{"compound": "Na₆PdF₈ (sodium palladium fluoride)", "space_group": "Fm3̄m", "method": "r2SCAN meta-GGA", "max. atomic-sphere spin moment ms [Bohr magnetons]": 1.39}
{"compound": "NiCO₃ (nickel carbonate)", "space_group": "Pnma", "method": "r2SCAN+U", "max. atomic-sphere spin moment ms [Bohr magnetons]": 1.72, "mean spin splitting ⟨ΔEs⟩ of the filled bands (topmost 1 eV) [eV]": 0.028, "mean spin splitting ⟨ΔEs⟩ of the empty bands (lowest 1 eV) [eV]": 0.006, "total energy of the lowest non-AM ordering minus that of the lowest AM ordering [meV per magnetic atom]": 1.6, "expt.": "NiCO3 (R-3c): ordered moment = 1.9 μB (for Ni, at 4.5 K, by neutron diffraction, on a powder)"}
{"compound": "CaFeP₂O₇", "space_group": "P2₁/c", "method": "r2SCAN+U", "max. atomic-sphere spin moment ms [Bohr magnetons]": 3.49, "mean spin splitting ⟨ΔEs⟩ of the filled bands (topmost 1 eV) [eV]": 0.000, "mean spin splitting ⟨ΔEs⟩ of the empty bands (lowest 1 eV) [eV]": 0.002, "total energy of the lowest non-AM ordering minus that of the lowest AM ordering [meV per magnetic atom]": 0.0}
{"compound": "RbHg2MnCl8", "space_group": "P-1", "method": "r2SCAN+U+rVV10", "max. atomic-sphere spin moment ms [Bohr magnetons]": 3.74}
{"compound": "Rb₃Mn₂Cl₄F₃", "space_group": "Imm2", "method": "r2SCAN+U", "max. atomic-sphere spin moment ms [Bohr magnetons]": 4.22, "total energy of the lowest non-AM ordering minus that of the lowest AM ordering [meV per magnetic atom]": -18}
{"compound": "Al₄VO₇ (aluminum vanadium oxide)", "space_group": "Cmcm", "method": "r2SCAN+U", "max. atomic-sphere spin moment ms [Bohr magnetons]": 2.27}
{"compound": "NiAl₂GeO₆", "space_group": "R3", "method": "r2SCAN+U", "max. atomic-sphere spin moment ms [Bohr magnetons]": 1.68}
{"compound": "Ti₈Si₂Sb", "space_group": "C2/m", "method": "r2SCAN meta-GGA", "max. atomic-sphere spin moment ms [Bohr magnetons]": 0.86}
{"compound": "MgIrO₄ (magnesium iridium oxide)", "space_group": "Pnc2", "method": "r2SCAN meta-GGA", "max. atomic-sphere spin moment ms [Bohr magnetons]": 0.76, "total energy of the lowest non-AM ordering minus that of the lowest AM ordering [meV per magnetic atom]": -33}
{"compound": "Ca₅NpN₅ (calcium neptunium nitride)", "space_group": "C2/m", "method": "r2SCAN meta-GGA", "max. atomic-sphere spin moment ms [Bohr magnetons]": 1.20}
{"compound": "La21Fe8C12Bi7", "space_group": "Fm-3m", "method": "r2SCAN meta-GGA", "max. atomic-sphere spin moment ms [Bohr magnetons]": 2.01, "total energy of the lowest non-AM ordering minus that of the lowest AM ordering [meV per magnetic atom]": -2.4}
{"compound": "CsMo₂O₂(PO₄)(P₂O₇)", "space_group": "P2/c", "method": "r2SCAN+U", "max. atomic-sphere spin moment ms [Bohr magnetons]": 0.43, "total energy of the lowest non-AM ordering minus that of the lowest AM ordering [meV per magnetic atom]": -3.6}
{"compound": "Ba₂ThRuO₆ (barium thorium ruthenium oxide)", "space_group": "C2/m", "method": "r2SCAN meta-GGA", "max. atomic-sphere spin moment ms [Bohr magnetons]": 1.13}
{"compound": "Co4ZnAl5", "space_group": "P4/mmm", "method": "r2SCAN meta-GGA", "max. atomic-sphere spin moment ms [Bohr magnetons]": 0.83}
{"compound": "K2FeIO6", "space_group": "Fm-3m", "method": "r2SCAN meta-GGA", "max. atomic-sphere spin moment ms [Bohr magnetons]": 3.86}
{"compound": "V6O13", "space_group": "Fmmm", "method": "r2SCAN+U", "max. atomic-sphere spin moment ms [Bohr magnetons]": 0.81}